At the DFT (PBEsol) level, a rutile MoO2(001) slab (film 4.8 angstroms in thickness) (remark: doubtful: a missing or small moment may come from starting with too little spin, or none) shows a DOS within ~0.2 eV of EF of 0.341 states/eV per atom.

At the DFT-LDA level, a TaNbAsP(010) slab in Imm2 (film 6.8 angstroms in thickness) (remark: doubtful) shows a DOS within ~0.2 eV of EF of 0.473 states/eV per atom.

According to r2SCAN+rVV10, a B1 ThSb(001) slab (film 18.9 angstroms in thickness) has a DOS within ~0.2 eV of EF of 0.738 states/eV per atom.

At the DFT (PBE) level, Cu3Au-type ScPt3 shows a DOS within ~0.2 eV of EF of 0.718 states/eV per atom and an average electron speed at the Fermi level of 3.798 10⁵ m/s.

According to vdW-DF-cx, a (100) film of GaSb (about 11 Å thick, with arsenic in place of the outermost antimony) has a DOS within ~0.2 eV of EF of 0.427 states/eV per atom.

According to DFT-LDA, a C54 TiGe2(001) slab in Fddd (film 6.6 angstroms in thickness) has a DOS within ~0.2 eV of EF of 1.080 states/eV per atom.

At the DFT (r2SCAN) level, a Hf4PtCd(100) slab in C2/m (film 16.9 angstroms in thickness) shows a DOS within ~0.2 eV of EF of 0.974 states/eV per atom.

At the DFT (r2SCAN) level, FeB-type YNi shows a DOS within ~0.2 eV of EF of 0.686 states/eV per atom.

At the DFT (PBEsol) level, SnGe2 in P-3m1 shows a DOS within ~0.2 eV of EF of 0.157 states/eV per atom.

According to WC, a rock-salt TiC(001) slab in Fm-3m (film 10.7 angstroms in thickness) has a DOS within ~0.2 eV of EF of 0.158 states/eV per atom.

According to optB88-vdW, a hcp Hf(11-20) slab (film 6.4 angstroms in thickness) (remark: doubtful) has a DOS within ~0.2 eV of EF of 0.993 states/eV per atom.

In experiments on MnAs (P63/mmc), the ordered moment is 3.3 μB (for Mn, 4 K, neutron diffraction). According to DFT (PBEsol), MnAs in Pnma has a DOS within ~0.2 eV of EF of 0.548 states/eV per atom, an electron spin polarization in an energy window around EF of -43.56 % and a maximum local spin moment of 1.705 μ_B.

At the DFT (PBE) level, a SrAg2(110) slab in Imma (film 8.0 angstroms in thickness) shows a DOS within ~0.2 eV of EF of 0.465 states/eV per atom.

At the DFT (PBE) level, a NbS2(100) slab in P42/mnm (film 9.0 angstroms in thickness) shows a DOS within ~0.2 eV of EF of 0.875 states/eV per atom.

According to DFT (r2SCAN), the (11-20) surface of MoP in P63/mmc (4.8 Å film) has a DOS within ~0.2 eV of EF of 0.562 states/eV per atom.

At the DFT (r2SCAN) level, a LaRh2As2(100) slab in P4/nmm (film 6.5 angstroms in thickness) shows a DOS within ~0.2 eV of EF of 0.602 states/eV per atom.

At the RPBE level, rock-salt InP shows a DOS within ~0.2 eV of EF of 0.517 states/eV per atom and an average electron speed at the Fermi level of 7.208 10⁵ m/s.

At the DFT (PBEsol) level, the (001) surface of FeRu in Fd-3m (3.7 Å film) (remark: not the ground state) shows a DOS within ~0.2 eV of EF of 1.427 states/eV per atom, an electron spin polarization in an energy window around EF of -3.08 % and a maximum local spin moment of 2.528 μ_B.

At the DFT (PBE) level, a rutile IrO2(100) slab (film 11.2 angstroms in thickness) shows a DOS within ~0.2 eV of EF of 0.802 states/eV per atom.

According to DFT (PBE), CsCl-type MgRh in Pm-3m (remark: doubtful) has a DOS within ~0.2 eV of EF of 0.642 states/eV per atom.

At the DFT (r2SCAN) level, a NiAs-type PtSn(10-10) slab (film 14.3 angstroms in thickness) shows a DOS within ~0.2 eV of EF of 0.412 states/eV per atom.

At the PW91+SOC level, LaAl2Ge2 in P-3m1 shows a DOS within ~0.2 eV of EF of 0.381 states/eV per atom.

According to vdW-DF-cx, TaWMo in Amm2 has a DOS within ~0.2 eV of EF of 0.470 states/eV per atom.

At the DFT (PBEsol) level, a Ti4AgCu(110) slab in P4/mmm (film 4.1 angstroms in thickness) shows a DOS within ~0.2 eV of EF of 1.656 states/eV per atom.